Crystal	Symmetry	System	Theory	Remark	Result	observed
C$_3$Nb$_2$V$_2$	C2/m, monoclinic	-	GAM	-	N(E) within ~0.2 eV of E$_F$ 0.478 states/eV per atom	-
NiPbTi	F$\bar{4}$3m, cubic	with the lattice vectors of TiPtPb	DFT (PBEsol)	-	shear modulus (VRH average) 39.28 GPa; isotropic Young's modulus in the Voigt–Reuss–Hill (VRH) scheme 96.47 GPa; C$_{11}$ 116.4 GPa; C$_{12}$ 30.44 GPa; C$_{44}$ 36.98 GPa	-
urea phase IV (CH$_4$N$_2$O)	-	P = 0.5 GPa	rVV10	-	unit-cell parameter c 4.697 Å; calculated density 1.594 g/cm^3; average nearest-neighbor distance 1.084 Å; minimum distance from N to its nearest neighbors 1.020 Å; longest N bond length in the first coordination shell 1.020 Å	-
Co$_4$FeZr	F$\bar{4}$3m, cubic	-	SevenNet-0 (machine-learned potential)	-	min. optical phonon freq. at Γ (imag. as negative) 82.84 cm⁻¹	-
Co$_4$ReY	F$\bar{4}$3m, cubic	-	BEEF-vdW	-	N(E) within ~0.2 eV of E$_F$ 1.334 states/eV per atom; spin polarisation in the vicinity of the Fermi level -45.68 %; largest local spin magnetic moment μ$_{spin}$ 1.643 μB	-
CuLi$_8$	C2/m, monoclinic	-	MS-B86bl	-	calculated energy band gap 0.00 eV	-
Co$_2$Ge$_4$HfTi	P4mm, tetragonal	-	DFT (PBEsol)	-	C$_{33}$ 206.7 GPa; C$_{44}$ 96.63 GPa; Poisson's ratio (Hill) 0.254; polycrystalline longitudinal elastic wave velocity v$_l$ 5.335 km s⁻¹; aggregate shear-wave velocity V$_S$ 3.065 km s⁻¹; Debye temperature from elastic constants 413.9 K	-
S$_7$SeSn$_2$Zr$_2$	P3m1, trigonal	-	PET-OMAD-S+D3(BJ) (machine-learned potential)	without LO-TO splitting	ω$_{max}$(Γ) 351 cm⁻¹	-
MgHgS2	P3m1	-	DFT (PBEsol)	-	min. optical phonon freq. at Γ (imag. as negative) 45.23 cm⁻¹	-
Sc3Ga2Al3As8	Cmm2	-	r2SCAN meta-GGA	-	direction-averaged hole mass m$_h$ (harmonic mean) 1.181 m0	-
Cd5Zn2Se3Te4	R3m	+2.25% shear strain between [1-100] and [11-20]	r2SCAN meta-GGA	-	average nearest-neighbor distance 2.658 Å; minimum distance from Te to its nearest neighbors 2.642 Å; longest Te bond length in the first coordination shell 2.838 Å	-
tetragonal BaO$_3$Ti	P4mm, tetragonal	shear strain of +3.6% between the [100] and [001] directions	AK13	-	strong-absorption onset (α = 10 μm⁻¹) 3.232 eV; R(589 nm) 18.14 %; index of refraction at 589 nm 2.484; optical constant k at λ = 589 nm 0.000; index of refraction at 193 nm 2.047; optical constant k at λ = 193 nm 1.054	unstrained BaO3Ti (P4mm): refractive index = 2.365 (at 546 nm)
Cu$_8$Nb	I4/mmm, tetragonal	-	PET-OMat-S (machine-learned potential)	-	volume 12.7 Å3/atom	-
C$_7$H$_8$S	P2$_1$, monoclinic	-	HSE12	-	calculated min. direct gap 5.098 eV	-
Re$_2$S$_2$SeTe	-	2D form, with the lattice vectors of W$_2$S$_2$SeTe	WC	-	N(E) within ~0.2 eV of E$_F$ 0.397 states/eV per atom	-
Al$_3$GeSc$_2$Si	P$\bar{1}$, triclinic	ordered P$\bar{1}$ structure with 100% unlike-atom pairs	DFT-LDA	doubtful: it includes the strain energy of another functional's geometry	formation enthalpy -0.56 eV/atom	-
NbCo8	I4/mmm	-	SevenNet-0 (machine-learned potential)	-	min. optical phonon freq. at Γ (imag. as negative) 121.0 cm⁻¹	-
Sc5In2N7	C2/m	C2/m order with 33% unlike pairs	WC	doubtful: it includes the strain energy of another functional's geometry	relative energy taking the C2/m atomic ordering with 38% unlike-species pairs as zero 0.363 meV/atom	-
Cd$_3$MgSe$_5$Sn	R3m, rhombohedral	-	DFT (PBEsol)	-	volume 22.7 Å3/atom	-
Ir$_6$MnTa	P4/mmm, tetragonal	ferromagnetic alignment	r2SCAN meta-GGA	-	largest local spin magnetic moment μ$_{spin}$ 3.656 μB	-
Rb2AgCoCl6	P-3m1	-	WC	doubtful: it includes the strain energy of another functional's geometry	formation enthalpy -1.18 eV/atom	-
Cu$_2$PdTe$_6$	P$\bar{3}$1m, trigonal	(0001) biaxial strain, ε$_∥$ = +1.5%, ε$_⊥$ = 0	DFT-LDA	-	N(E) within ~0.2 eV of E$_F$ 0.549 states/eV per atom	-
Al$_5$As$_2$Bi$_2$N	R3m, rhombohedral	-	DFT (PBEsol)	-	N(E) within ~0.2 eV of E$_F$ 0.217 states/eV per atom	-
kyanite (Al$_2$O$_5$Si)	P$\bar{1}$, triclinic	-	PET-OMat-S (machine-learned potential)	-	volume 9.5 Å3/atom	volume = 9.17 Å³/atom (298 K, diffraction)